DFT results

AM05 gives CoNi in Pm-3m, #221 (remark: doubtful: it includes the strain energy of another functional's geometry) an enthalpy of formation of 0.2 eV atom⁻¹.

HSE06 hybrid DFT gives ScAgNiGa in F-43m, #216 (remark: doubtful: it includes the strain energy of another functional's geometry) an enthalpy of formation of -0.4 eV atom⁻¹.

HSE06 hybrid DFT predicts that YVNO in P4/mmm has an enthalpy of formation of -2.2 eV atom⁻¹.

r2SCAN+SOC predicts that TiMo in C2/m, #12 has an enthalpy of formation of -0.1 eV atom⁻¹.

HSE06 hybrid DFT gives WIr7 in Fm-3m (remark: doubtful: it includes the strain energy of another functional's geometry) an enthalpy of formation of -0.2 eV atom⁻¹.

r2SCAN meta-GGA predicts that LaY2In3Se6 in C2/c has an enthalpy of formation of -1.5 eV atom⁻¹.

WC predicts that V6C3B in R3, #146 (remark: doubtful: it includes the strain energy of another functional's geometry) has an enthalpy of formation of -0.5 eV atom⁻¹.

HSE06 hybrid DFT predicts that Sr2LiAgIn4Pb2 in Amm2, #38 has an enthalpy of formation of -0.4 eV atom⁻¹.

r2SCAN+D3(BJ) gives V2CAs2 in R-3m, #166 an enthalpy of formation of -0.4 eV atom⁻¹.

HSE06 hybrid DFT gives D0a NbNi3 an enthalpy of formation of -0.2 eV atom⁻¹. In experiments on it, the formation enthalpy is -130 kJ/mol (give or take 0.049, by calorimetry).

DFT-LDA gives CdHfN2 in P3m1, #156 an enthalpy of formation of -1.0 eV atom⁻¹.

PBEsol+D3 gives InSnO3 in P-31m, #162 (remark: doubtful: it includes the strain energy of another functional's geometry) an enthalpy of formation of -1.5 eV atom⁻¹.

SOGGA gives Mg2CdZn4O7 in R3m, #160 (remark: doubtful: it includes the strain energy of another functional's geometry) an enthalpy of formation of -1.7 eV atom⁻¹.

rVV10 predicts that MnGeCl4 in C2/m has an enthalpy of formation of -1.1 eV atom⁻¹.

DFT (PBEsol) predicts that Cd4Pd6SnPb in C2/m, #12 has an enthalpy of formation of -0.4 eV atom⁻¹.

DFT-LDA predicts that Li3Y3Pd2PtSi3 in Imm2, #44 (remark: doubtful: it includes the strain energy of another functional's geometry) has an enthalpy of formation of -0.8 eV atom⁻¹.

MS1 predicts that Hf2VS2Se4 in P3m1, #156 (remark: doubtful: it includes the strain energy of another functional's geometry) has an enthalpy of formation of -1.2 eV atom⁻¹.

WC gives K2TaBr6 in Fm-3m an enthalpy of formation of -1.5 eV atom⁻¹.

DFT-LDA gives Pb2MgZnTe4 in Pmmm, #47 (remark: doubtful: it includes the strain energy of another functional's geometry) an enthalpy of formation of -0.3 eV atom⁻¹.

DFT (PBEsol) gives ZnHfF6 in P-31c, #163 an enthalpy of formation of -3.3 eV atom⁻¹.

optB88-vdW gives Pb2SeTe in P3m1, #156 an enthalpy of formation of -0.3 eV atom⁻¹.

r2SCAN+rVV10 gives Sr3FeNb2O9 in P-3m1, #164 (remark: doubtful: it includes the strain energy of another functional's geometry) an enthalpy of formation of -3.0 eV atom⁻¹.

MACE-MPA-0 (machine-learned potential) predicts that Au4Ni in I4/mmm, #139 has an enthalpy of formation of 0.0 eV atom⁻¹.

DFT (PBEsol) predicts that FeCoNi6 in Pmm2, #25 has an enthalpy of formation of 0.0 eV atom⁻¹.